{"compound": "hexagonal NaSnP", "space_group": "No. 186", "method": "HSE06 hybrid DFT", "calculated smallest direct gap [eV]": 1.80, "calculated electronic band gap Eg with SOC included [eV]": 1.04, "calculated direct gap Eg,dir with spin-orbit coupling included [eV]": 1.79, "experiment": "optical gap 0.95 eV (from a Tauc plot for an indirect gap, at an unstated temperature, by diffuse reflectance)"}
{"compound": "triclinic C2H9N5O7", "space_group": "No. 2", "method": "r2SCAN+rVV10", "calculated smallest direct gap [eV]": 2.11}
{"compound": "tetragonal ordered Na0.5Li0.5AlTe2", "space_group": "No. 82", "method": "r2SCAN+rVV10", "calculated smallest direct gap [eV]": 2.80, "calculated electronic band gap Eg with SOC included [eV]": 2.60}
{"compound": "monoclinic Tl2CrPaSe4", "space_group": "No. 10", "method": "HSE06 hybrid DFT", "calculated smallest direct gap [eV]": 0.42}
{"compound": "trigonal Tl3AgBe2F8", "space_group": "No. 164", "method": "r2SCAN meta-GGA", "calculated smallest direct gap [eV]": 3.85, "calculated electronic band gap Eg with SOC included [eV]": 3.63}
{"compound": "monoclinic In2CrGeSe6", "space_group": "No. 15", "method": "HSE06 hybrid DFT", "calculated smallest direct gap [eV]": 0.47}
{"compound": "tetragonal CsAgH2", "space_group": "No. 122", "method": "r2SCAN meta-GGA", "calculated smallest direct gap [eV]": 2.68}
{"compound": "CaMg5Sb4", "space_group": "P-3m1", "method": "HSE06 hybrid DFT", "calculated smallest direct gap [eV]": 1.89, "calculated electronic band gap Eg with SOC included [eV]": 0.67, "calculated direct gap Eg,dir with spin-orbit coupling included [eV]": 1.74}
{"compound": "monoclinic GaPSe4", "space_group": "No. 15", "method": "HSE06 hybrid DFT", "calculated smallest direct gap [eV]": 2.16, "calculated electronic band gap Eg with SOC included [eV]": 2.07}
{"compound": "monoclinic MgSbF5", "space_group": "No. 14", "method": "HSE06 hybrid DFT", "calculated smallest direct gap [eV]": 5.60, "calculated electronic band gap Eg with SOC included [eV]": 5.56, "calculated direct gap Eg,dir with spin-orbit coupling included [eV]": 5.56}
{"compound": "monoclinic Li2Tl2PuSe4", "space_group": "No. 12", "method": "HSE06 hybrid DFT", "calculated smallest direct gap [eV]": 1.27}
{"compound": "K3Pu2ZrSe6", "space_group": "C2/m", "method": "HSE06 hybrid DFT", "calculated smallest direct gap [eV]": 0.27}
{"compound": "triclinic Sr2MoO5", "space_group": "No. 1", "method": "HSE06 hybrid DFT", "calculated smallest direct gap [eV]": 3.32, "calculated electronic band gap Eg with SOC included [eV]": 3.19}
{"compound": "monoclinic BeAlF5", "space_group": "No. 15", "method": "HSE06 hybrid DFT", "calculated smallest direct gap [eV]": 10.72, "calculated electronic band gap Eg with SOC included [eV]": 10.67}
{"compound": "tetragonal ZnSb2O6", "space_group": "No. 136", "method": "GW (G0W0@r2SCAN)", "calculated smallest direct gap [eV]": 3.24, "quasiparticle residue at the top of the valence band": 0.77, "spectral weight of the quasiparticle peak at the CBM": 0.83, "calculated electronic band gap Eg with SOC included [eV]": 3.24, "calculated direct gap Eg,dir with spin-orbit coupling included [eV]": 3.24, "experiment": "band gap 3.31 eV (single crystal, 295 K, UV-vis absorption edge), optical gap 3.38 eV (the weak onset of a forbidden direct transition, at an unstated temperature, from a Tauc plot, on a single crystal)"}
{"compound": "VOF2", "space_group": "Cc", "method": "r2SCAN+U", "calculated smallest direct gap [eV]": 1.99}